HSE06@PBE predicts that the (1 1 0) surface plane of caesium hexafluorosilicate (Cs2SiF6) (Fm-3m, No. 225) (12.5-Å-thick slab) has a theoretical direct band gap of 8.473 eV. PBE gives an isolated sheet of 1T-hafnium(IV) sulfide (P-3m1, No. 164) (thickness of 4 layers) a theoretical direct band gap of 1.869 eV. LDA predicts that an isolated sheet of In5GaSe6 (Cm, No. 8) (thickness of 2 layers) has a theoretical direct band gap of 0.996 eV. LAK predicts that a (110) surface slab of YDS (Y2Si2O7) (roughly 11 angstroms thick) has a theoretical direct band gap of 4.612 eV. PBE0@PBE gives chalcopyrite AgGaS2 (I-42d) a theoretical direct band gap of 2.656 eV. Experiment gives it a band gap of 2.73 eV (direct). GLLB-SC gives rock-salt zinc monoxide(0 0 1) surface (6.4-Å-thick slab) a theoretical direct band gap of 3.541 eV. When bulk ZnO (P63mc) is measured, the band gap is 3.4 eV (298 K). PBEsol gives a (101) surface slab of lithium magnesium nitride (LiMgN) (≈12 Å thick, Li → Ag substitution at the outermost Li sites) (remark: doubtful: the gap is so narrow that the bands may be crossed or inverted) a theoretical direct band gap of 0.098 eV. HSE06@PBE predicts that YAl2N3(1 1 0) surface (Cmc21, No. 36) (5.0-Å-thick slab) has a theoretical direct band gap of 2.680 eV. HSEsol gives the (11-20) surface of Pb3Sn2S2Se3 (R-3m) (8.6 Å film) a theoretical direct band gap of 1.595 eV. HSE06 gives AgInAsI (R3m, No. 160) a theoretical direct band gap of 1.059 eV. HSE06@PBE gives GaAlN2(1 1 0) surface (P4/mmm, No. 123) (16.6-Å-thick slab) a theoretical direct band gap of 2.644 eV. HSE06@PBE gives a sheet of Sn4S7Se (Cm) (1 layer) a theoretical direct band gap of 1.935 eV. HSE06@PBE gives GaAlS3(0 0 1) surface (C2/m, No. 12) (13.8-Å-thick slab) a theoretical direct band gap of 2.444 eV. revPBE gives HgCdSTe(11-20) surface (R3m, No. 160) (4.4-Å-thick slab) a theoretical direct band gap of 2.110 eV. PBE gives Si2GeN4(0 1 0) surface (P21/m, No. 11) (7.5-Å-thick slab) a theoretical direct band gap of 0.902 eV. PBEsol predicts that Ga4AlAs4Sb(0 1 0) surface (Cm, No. 8) (6.1-Å-thick slab) (remark: doubtful: the gap is so narrow that the bands may be crossed or inverted) has a theoretical direct band gap of 0.318 eV. PBE+D3(BJ) predicts that WMoSe4 (C2/m) has a theoretical direct band gap of 1.205 eV. In experiments on WMoSe4 (alloy, P63/mmc), the smallest direct gap is 1.56 eV (optical absorption at room temperature). PBE predicts that NaO3Cl (P21/m) has a theoretical direct band gap of 5.177 eV. HSE06@PBE gives zinc-blende ZnS(1 1 0) surface (7.7-Å-thick slab) a theoretical direct band gap of 3.519 eV. In the lab, bulk ZnS (β, F-43m) shows a band gap of 3.6 eV (0 K). HSE06@PBE predicts that TlSe-type thallium indium telluride(1 0 1) surface (10.9-Å-thick slab) has a theoretical direct band gap of 1.715 eV. BLYP predicts that In2GaAlP4 (Cm) has a theoretical direct band gap of 1.173 eV. PBEsol gives SnGeSi(11-20) surface (P3m1, No. 156) (8.3 Å film with H-terminated surfaces) a theoretical direct band gap of 1.112 eV. PBE0+D3(BJ)-ATM predicts that Li4AgCuSb2(11-20) surface (R3m, No. 160) (11.5-Å-thick slab) has a theoretical direct band gap of 1.253 eV. rVV10 predicts that a sheet of GeSb2S2Te2 (R3m) (1 layer) has a theoretical direct band gap of 0.938 eV. PBEsol gives InTl2GaSe4(1 1 0) surface (P2/m, No. 10) (17.0-Å-thick slab) a theoretical direct band gap of 0.240 eV. PBE gives Al3P2As(1 0 0) surface (Pmn21, No. 31) (7.9-Å-thick slab) a theoretical direct band gap of 1.593 eV. PBEsol predicts that the (110) surface of HfSnS4 (Imma) (5.1 Å film) has a theoretical direct band gap of 1.203 eV. PBE0@PBE gives the (0001) surface of beta-Ge3N4 (P63/m) (7.7 Å film) a theoretical direct band gap of 2.696 eV. HSE06@PBE gives a (101) surface slab of zirconium oxide (ZrO2) (≈15 Å thick, O → Se substitution at the outermost O sites) a theoretical direct band gap of 2.423 eV. PBEsol+D3(BJ) gives InGaSe2 (P-3m1, No. 164) a theoretical direct band gap of 0.328 eV. HSE06@PBE gives Bi3SbTe6 (Pm) a theoretical direct band gap of 0.696 eV. PBE0@PBE gives the (1 1 0) surface plane of aluminium nitride (AlN) (F-43m, No. 216) (6.2-Å-thick slab) a theoretical direct band gap of 4.639 eV. In experiments on AlN (F-43m), the smallest direct gap is 5.93 eV (film, spectroscopic ellipsometry).